Computed values

compound & space group & system & functional & mean atomic volume [Å³ per atom] & lab value \\
\hline
LiO & P-6m2 & at p = 4 GPa & PET-OMAD-S (machine-learned potential) & 7.9 & LiO (P63/mmc) at ambient pressure: volume = 8.47 Å³/atom (diffraction) \\
TeO2 & Ima2 & - & r²SCAN & 16.8 & TeO2 (P41212): volume = 14.66 Å³/atom (diffraction) \\
orthorhombic Cu2GeSe3 & Imm2 & +0.5% biaxial strain in the (010) plane & GGA-PBEsol & 21.3 & unstrained Cu2GeSe3 (Cc): volume = 21.48 Å³/atom (293 K, diffraction) \\
VTiC & Cm & - & GGA-PBEsol & 11.6 & - \\
La3AlO & Pm-3m & - & PET-MAD-S 1.6 (machine-learned potential) & 25.1 & - \\
CaPdAl6 & P4/mmm & - & HSE06 & 19.3 & - \\
ScTi5 & P-62m & - & LAK & 19.1 & - \\
Al2MgSe4 & P-42m & - & GGA-PBEsol & 24.8 & - \\
In7As6Sb & R3m & - & r²SCAN & 29.4 & - \\
CoB & Cmcm & - & r²SCAN & 7.6 & CoB (Pnma): volume = 7.86 Å³/atom (diffraction) \\
Cu2VTeS3 & Cm & -0.75% biaxial strain in the (001) plane & vdW-DF-cx & 21.5 & - \\
MoO3 & P63 & +2.4% biaxial strain in the (10-10) plane & r²SCAN & 12.7 & unstrained MoO3 (Pnma): volume = 12.68 Å³/atom (293 K, diffraction) \\